First-principles data

We ran PET-MAD-S 1.6 (machine-learned potential) on tetragonal PbTiO$_3$ (#99) (biaxial ε$_∥$ = -0.8%, (001) plane) and found that its cell volume per atom is 13.2 Å³/atom. As measured, unstrained PbTiO3 (P4mm) has a volume of 12.68 Å³/atom (298 K, diffraction). When orthorhombic Mg$_3$SnSe$_2$Te$_2$ (#47) (ε_[001] = +1.5%, uniaxial) is calculated with PET-OMAD-S (machine-learned potential), the E(ε) − E(0) is 1.272 meV atom⁻¹ and the stress along the uniaxial loading direction (positive for tension) is 1.098 GPa. We ran DFT-PBEsol on orthorhombic lanthanum tantalum oxide LaTaO$_4$ (#36) (+3% [100]/[010] shear strain) and found that its E(ε) − E(0) is 2.041 meV atom⁻¹ and its stress in shear is 1.600 GPa. When a 2D sheet of In$_2$NCl is calculated with HSE06@PBE, the computed direct band gap is 1.695 eV. We ran DFT-PBEsol on cubic LaScFe$_4$ intermetallic (#216) (ε_[001] = +2%, uniaxial) and found that its cell volume per atom is 14.9 Å³/atom. When orthorhombic Sn$_2$CSe$_6$ (#21) is calculated with DFT-PBEsol, the unit-cell edge length a is 6.361 Å, the b is 12.88 Å, the c-axis length is 7.212 Å, the mass density is 4.065 g/cm³, the average nearest-neighbour interatomic distance is 2.245 Å and the shortest Se nearest-neighbour distance is 1.991 Å. We ran GFN1-xTB (tight binding) on monoclinic ruthenium nickel silicide RuNi$_3$Si$_4$ (#6) (biaxial ε$_∥$ = +1%, (001) plane) and found that its E(ε) − E(0) is 1.520 meV atom⁻¹ and its average in-plane stress (tensile positive) is 1.474 GPa. We ran HSE03 on tetragonal GeSb$_2$Se$_4$ (#119) (0.5 GPa) (remark: doubtful: the step to a band edge, which was taken from another method's bands, may not hold here) and found that its computed band gap E$_g$ is 0.00 eV. When cubic CsPbBr$_3$ (#221) is calculated with DFT (LDA), the K$_0$ is 25 GPa. Measurements on CsPbBr3 (Pnma) find a bulk modulus of 15.5 GPa. We ran DFT-PBE on tetragonal hafnium zirconium titanium nitride Hf$_3$Zr$_3$TiN$_7$ (#107) (biaxial ε$_∥$ = -1.2%, (100) plane) and found that its average DOS within approximately ±0.4 eV of the Fermi level is 0.342 states/eV per atom, its E(ε) − E(0) is 5.780 meV atom⁻¹ and its average in-plane stress (tensile positive) is -6.584 GPa. When monoclinic Ga$_6$P$_5$As (#8) is calculated with DFT-r2SCAN (remark: doubtful), the effective mass of electrons is 0.31 mₑ. We ran DFT-PBEsol on orthorhombic barium strontium copper oxide BaSrCuO$_3$ (#44) (biaxial ε$_∥$ = -1.5%, (001) plane) and found that its average DOS within approximately ±0.2 eV of the Fermi level is 0.120 states/eV per atom, its E(ε) − E(0) is 4.289 meV atom⁻¹ and its average in-plane stress (tensile positive) is -2.840 GPa. When monoclinic indium gallium nitride InGa$_3$N$_4$ (#8) (biaxial ε$_∥$ = -3%, (100) plane) is calculated with DFT-PBE, the E(ε) − E(0) is 25.38 meV atom⁻¹ and the average in-plane stress (tensile positive) is -10.98 GPa. When MoC2 (P63/mmc) (on the lattice of MoB2) is calculated with vdW-DF, the computed band gap E$_g$ is 0.00 eV. We ran SevenNet-l3i5 (machine-learned potential) on GaSc3N4 (P-43m) and found that its K$_0$ is 148 GPa. We ran PBE0@PBE on monoclinic calcium zinc oxide CaZn$_2$O$_3$ (#5) and found that its computed band gap E$_g$ is 4.15 eV.